First-principles data

formula	space group	case	theory	volume [Å³/atom]	expt.
orthorhombic Cd4 Mg1 Se4 Te1	No. 44	-	DFT-PBEsol	29	-
orthorhombic Mg3 Se1 Te3 Zn1	No. 25	-	r2SCAN+D4	30	-
tetragonal F4 Rb2 V1	No. 139	biaxially strained by +0.5% in the (001) plane	r2SCAN+D3(BJ)	17	-
orthorhombic Ba1 S2	No. 71	biaxially strained by +1.2% in the (010) plane	MACE-MPA-0+D3(BJ) (machine-learned potential)	31	unstrained Ba1 S2 (C2/c): volume = 29.04 Å³/atom (diffraction)
monoclinic La1 O4 Sr1	No. 8	biaxially strained by +1.5% in the (100) plane	DFT-PBEsol	16	-
monoclinic Au2 S1 Sn1 Te3 Zn1	No. 8	-	HISS	29	-
beta-W-type Nb3In	-	biaxially strained by -1% in the (110) plane	DFT-PBEsol	18	unstrained Nb3In (Pm-3n): volume = 18.64 Å³/atom (diffraction)
monoclinic Cu2 Ir1	No. 12	-	DFT-r2SCAN	13	-